DFT results

| Formula | Space group | Case | experiment | Theory | Remark | Result |
|---|---|---|---|---|---|---|
| InSb₅Te₉ | Cm | - | - | DFT-LDA | - | near-Fermi-level density of states (DOS, window half-width ≈ 0.4 eV) 0.188 states/eV per atom |
| Bi₄GaIn₃ | P-43m | Al(Ga), on 1 of 4 sublattice sites | - | r²SCAN+SOC | - | near-Fermi-level density of states (DOS, window half-width ≈ 0.4 eV) 0.349 states/eV per atom |
| orthorhombic CaTiO3 | Pnma | - | band gap 3.6 eV (orthorhombic) | DSH | - | calculated max. energy gap near EF 4.998 eV; calculated HOMO-LUMO gap 4.998 eV |
| SnCr2Te4 | I41/amd | neutral Te-on-Cr antisite, 28-atom cell | - | GGA-PBEsol | doubtful: the moment doesn't fit the electron count, so bands are partly filled on this k-mesh | net spin magnetic moment per cell 21.11 μ_B; largest atomic spin magnetic moment 3.211 μ_B |
| CsKIn2F6 | R3 | - | - | SevenNet-l3i5 (machine-learned potential) | - | formation energy -2.56 eV per atom |
| SrBeSbH | P3m1 | Bi substituting for Sb, 1 in 9 | - | SCAN | doubtful: it includes the strain energy of another functional's geometry | ΔE_sub 0.52 eV |
| Nb5Mo3 | P4/mmm | - | - | SevenNet-0 (machine-learned potential) | - | second-order elastic constant C44 20.31 GPa; ν_VRH 0.442; longitudinal wave velocity of the polycrystalline aggregate 5.280 km/s; polycrystalline transverse sound velocity 1.700 km/s; elastic Debye temperature θD 222.5 K |
| hcp Ca | - | (0001) slab, 19.2-Å-thick slab | - | HSE | - | near-Fermi-level density of states (DOS, window half-width ≈ 0.2 eV) 1.053 states/eV per atom |
| CsHSe | - | (100) film, about 10 Å thick (on the ordered crystal's own axes), with Tl for the outermost Cs | - | HSE | - | calculated VBM–CBM gap 2.87 eV |
| epsilon-FeSi-type NiSi | - | (001) slab, 11.2-Å-thick slab | - | DFT-LDA | - | near-Fermi-level density of states (DOS, window half-width ≈ 0.2 eV) 0.342 states/eV per atom |
| Al₅GaPAs₅ | Pmm2 | - | - | r²SCAN | - | lattice parameter a 3.990 Å; b-axis lattice constant 3.992 Å; unit-cell parameter c 16.91 Å |
| SnKFI₂ | P2₁/m | 2D form, layer count 2 | - | r²SCAN+D3(BJ) | - | ionization potential 5.75 eV |
| Cu₃Ni₄Ti | Fmmm | Ta(Ti), on 1 of 4 sublattice sites | - | r²SCAN+SOC | - | near-Fermi-level density of states (DOS, window half-width ≈ 0.4 eV) 0.600 states/eV per atom |
| Mg₃S₂Se | Cc | (010) slab, 18.3-Å-thick slab | - | HSE | - | E_vac − E_CBM 2.97 eV |
| CuPt₅ | C2/m | (100) slab, 17.4-Å-thick slab | - | MS1 | doubtful: it includes the strain energy of another functional's geometry | surface formation energy 2.08 J m⁻² |
| As₂S₃ | C2/m | - | As2S3 (P21/c): volume 23.14 Å³/atom (diffraction) | rev-vdW-DF2 | - | mean atomic volume 21.2 Å3/atom |
| NbAgRb₂S₄ | - | (010) thin film, roughly 14 Å in thickness, outermost S sites occupied by O | - | HISS+SOC | - | calculated VBM–CBM gap 3.47 eV |
| RhLaSi₂ | Cmcm | (001) slab, 4.2-Å-thick slab | - | r²SCAN | doubtful: it includes the strain energy of another functional's geometry | surface formation energy 1.36 J m⁻² |
| TiBaO₃ | C2/m | neutral V(O) (site 3 of 3), 30-atom supercell, elemental reference states | - | r²SCAN | - | energy of formation 6.00 eV |
| Cu2AsCl | P3m1 | (11-20) surface, 10.0 Å film | - | r²SCAN | - | E_vac − EF 5.31 eV |
| CsCo2Se2 | I4/mmm | Zn substituting for Co, 25% Zn | - | WC | doubtful: the result may owe much to the strain of another method's geometry | DOS spin polarization near EF -70.44 %; net spin magnetic moment per cell 6.979 μ_B; largest atomic spin magnetic moment 2.001 μ_B |
| Ta₄HfSi₃ | I4/mcm | (101) slab, 6.8-Å-thick slab | - | r²SCAN+SOC | - | E_vac − EF 3.99 eV |
| ZnBe₃S₂Se₂ | Cmm2 | neutral Se(Be) (site 2 of 2), periodic cell with 32 atoms | - | evGW0@r²SCAN | - | calculated max. energy gap near EF 2.484 eV; calculated HOMO-LUMO gap 2.484 eV |
| Rh3Co3Al2 | Pm | - | - | GGA-PBEsol | - | near-Fermi-level density of states (DOS, window half-width ≈ 0.4 eV) 0.865 states/eV per atom; DOS spin polarization near EF -40.23 %; largest atomic spin magnetic moment 1.851 μ_B |
| NiAs-type BaO | - | Ti(Ba), on 1 of 18 sublattice sites | - | r²SCAN | - | ΔE_sub 1.80 eV |
| Co6CuAg | Pmm2 | - | - | DFT-LDA | doubtful: it includes the strain energy of another functional's geometry | excess enthalpy over a mechanical mixture of Pmmn Co₃Ag and Pmmn Co₃Cu 11.69 meV/atom |
| Ti3Mo5 | C2/m | (010) surface, 4.5 Å film | - | r²SCAN+D3(BJ)-ATM | - | E_vac − EF 4.57 eV |
| post-perovskite IrCaO₃ | - | Ga(Ir), on 1 of 6 sublattice sites | - | GGA-PBEsol | - | near-Fermi-level density of states (DOS, window half-width ≈ 0.4 eV) 0.490 states/eV per atom |
| RhSc₂GeSi | C2/m | neutral V(Ge), periodic cell with 30 atoms | - | GGA-PBEsol | - | near-Fermi-level density of states (DOS, window half-width ≈ 0.4 eV) 0.663 states/eV per atom |
| Sn₂Ti₃N₅ | C2/m | (100) slab, 5.0-Å-thick slab | - | GGA-PBEsol | - | surface formation energy 0.22 J m⁻² |
| Ga₂Ir₂Ta₂Zr | R-3m | - | - | PET-OMat-S (machine-learned potential) | without LO-TO splitting | highest-frequency Γ mode without LO–TO splitting 211 cm^-1 |
| Pt₂Co | I4/mmm | (110) slab, 5.7-Å-thick slab | - | HSE03 | - | calculated VBM–CBM gap 0.00 eV |